DFT results

Formula & Space group & Functional & Result & experimental value \\
\hline
ZrTiMo2Ge2 & Pmn21 & PET-OMat-S (machine-learned potential) & shear modulus (Hill average) 91.30 GPa; Young's modulus (Hill average) 231.5 GPa; highest zone-centre vibration of the computed cell 310.8 cm⁻¹; energy of mixing from ZrMoGe and TiMoGe in the Pnma structure 10.41 meV/atom; Poisson's ratio (Hill average) 0.268; longitudinal speed of sound in a polycrystal 6.063 km/s & - \\
chalcopyrite CuGaSe2 & I-42d & DFT (PBEsol) & shear modulus (Hill average) 30.73 GPa; Young's modulus (Hill average) 80.51 GPa; elastic constant C11 96.43 GPa; elastic constant C12 57.97 GPa; elastic constant C13 57.87 GPa; elastic constant C33 95.61 GPa & - \\
rhombohedral Co8V5 & R-3m & PET-OMat-S (machine-learned potential) & shear modulus (Hill average) 96.48 GPa; Young's modulus (Hill average) 248.6 GPa; elastic constant C11 349.2 GPa; elastic constant C12 129.2 GPa; elastic constant C13 116.0 GPa; elastic constant C33 339.3 GPa & - \\
Pt & Fm-3m & EAM (force field) & shear modulus (Hill average) 42.99 GPa; Young's modulus (Hill average) 121.6 GPa; elastic constant C11 264.8 GPa; elastic constant C12 222.5 GPa; elastic constant C44 68.95 GPa; Poisson's ratio (Hill average) 0.414 & shear modulus 61 GPa (polycrystal, 291 K, pure, cast), Young's modulus 168 GPa (isotropic), C11 346.7 GPa (fcc, 298 K), C12 251 GPa (cubic, single crystal, 298 K), C44 76.5 GPa (single crystal, 300 K), Poisson's ratio 0.39 (298 K) \\
Al2Te5 & I4/m & r2SCAN meta-GGA & shear modulus (Hill average) 17.55 GPa; Young's modulus (Hill average) 37.41 GPa; elastic constant C11 34.60 GPa; elastic constant C12 -9.03 GPa; elastic constant C13 7.97 GPa; elastic constant C33 63.83 GPa & - \\
Nb2V3Tl & Amm2 & PET-OMat-S (machine-learned potential) & shear modulus (Hill average) 42.61 GPa; Young's modulus (Hill average) 116.7 GPa; highest zone-centre vibration of the computed cell 294.1 cm⁻¹; energy of mixing from V5Tl and Nb5Tl in the Cmmm structure 67.27 meV/atom; Poisson's ratio (Hill average) 0.369; longitudinal speed of sound in a polycrystal 4.781 km/s & - \\
tetragonal AgZr5 & P4/mmm & PET-OMat-S (machine-learned potential) & shear modulus (Hill average) 35.08 GPa; Young's modulus (Hill average) 93.12 GPa; elastic constant C11 138.0 GPa; elastic constant C12 48.01 GPa; elastic constant C13 80.52 GPa; elastic constant C33 115.9 GPa & - \\
monoclinic Bi2Sb4Se4Te5 & Cm & PET-OMAD-S+D3(BJ) (machine-learned potential) & shear modulus (Hill average) 20.57 GPa; Young's modulus (Hill average) 53.81 GPa; Poisson's ratio (Hill average) 0.308 & - \\